DFT results

* ordered Si0.5Ge2.5N4 (Pm), +1.5% shear deformation between [010] and [001]: vdW-DF-cx (remark: doubtful) hole conductivity effective mass (directional harmonic mean) 8.359 m0
* Mg2CdZnO4 (Pm), +2% biaxial strain in the (001) plane: GW (G₀W₀@PBE) calculated band-gap energy 2.40 eV
* ordered Ge0.5Si0.5O2 (C2), (001) in-plane biaxial strain of +1.6%: DFT (PBEsol) lattice constant a 5.065 Å, b-axis lattice constant 9.056 Å, c-axis length 8.429 Å, volumetric mass density 2.830 g/cm³, ⟨d_NN⟩ 1.650 Å, minimum first-shell distance around Ge 1.726 Å
* ordered GaP0.5As0.5 (R3m), at the lattice parameters of In2PAs: r2SCAN meta-GGA calculated band-gap energy 0.00 eV [measured: unstrained GaP0.5As0.5 (alloy, F-43m): band gap 2.05 eV]
* β-AlLi (Fd-3m), under 5 GPa pressure: PET-OMat-S (machine-learned potential) volume 14.6 A^3/atom
* HfFe2 intermetallic (Fd-3m): RPBE (remark: doubtful: it includes the strain energy of another functional's geometry) ΔE_f -0.30 eV atom⁻¹
* Ti2CuAl (P4/mmm): DFT (PBEsol) calculated band-gap energy 0.00 eV
* Ga2TeSe, sheet, +4.5% uniaxial strain along a shortest lattice vector: PET-OMat-S+D3(BJ) (machine-learned potential) lowest Γ-point phonon frequency excluding acoustic modes (imaginary reported as negative) 45.01 cm⁻¹
* CuZnO2 (copper zinc oxide) (P4/nmm), at the lattice parameters of SnZnO2: rev-vdW-DF2 ⟨d_NN⟩ 1.966 Å, avg. NN distance at the Cu site (4 neighbors) 1.960 Å
* GeO8TaZr2 (P-4m2): r2SCAN meta-GGA (remark: doubtful) mean density of states in a window of roughly ±0.4 eV centred on E_F 0.197 states/eV per atom
* ordered MoSe1.75S0.25, isolated sheet, ε_biax = +1% in plane: Stillinger-Weber (force field) total energy per atom referenced to zero strain 2.517 meV/atom, average in-plane stress (tensile positive) 1.267 N/m
* RuCoAl2 intermetallic (I4/mmm), +1% uniaxial deformation along [100]: MACE-MPA-0 (machine-learned potential) volume 12.7 A^3/atom
* O6Si2Ti (C2), (100) in-plane biaxial strain of +1%: r2SCAN meta-GGA static dielectric constant ε_0 5.4
* Lu2ScAlO6 (lutetium scandium aluminum oxide) (I4/m), under 8 GPa pressure: r2SCAN meta-GGA average electron effective mass 0.85 m0
* CrSn2 intermetallic (Fddd): DFT (PBE) (remark: not the ground state) volume 19.9 A^3/atom [measured: volume 19.68 Å³/atom (diffraction)]
* TaS2 (tantalum sulfide), isolated sheet: CHGNet 0.3.0 (machine-learned potential) lowest Γ-point phonon frequency excluding acoustic modes (imaginary reported as negative) 150.6 cm⁻¹
* GeBi2Te4, sheet, -1% biaxial strain in its plane: HSEsol calculated band-gap energy 0.76 eV
* Ga4N2PAs (I-42m), +3% biaxial strain in the (110) plane: DFT (PBEsol) volume 16.5 A^3/atom
* AlB5N6 (Amm2): GFN1-xTB (tight binding) (remark: doubtful: it relaxed to a cell whose proportions differ from the given one's by over 8%) calculated band-gap energy 1.00 eV
* ordered Hf0.5Zr0.5O2 (Cmmm): SevenNet-0 (machine-learned potential) total energy with respect to the R-3m structure -41.85 meV/atom
* cubic SrHfO3 (Pm-3m): PET-OMat-S (machine-learned potential) volume 14.2 A^3/atom
* 4H-CSi, input structure: variant 1 in space group P63mc: DFT (PBEsol) energy difference ΔE with respect to the zincblende phase -1.11 meV/atom
* CrPbSTe (R3m): r2SCAN meta-GGA (remark: not the ground state) volume 24.2 A^3/atom
* CuAlCr4S8 (copper aluminum chromium sulfide) (F-43m): HSE06 hybrid DFT largest single-site spin moment (m_max) 3.083 μB [measured: ordered moment 2.2 μB (for Cr, 2 K, powder neutron diffraction)]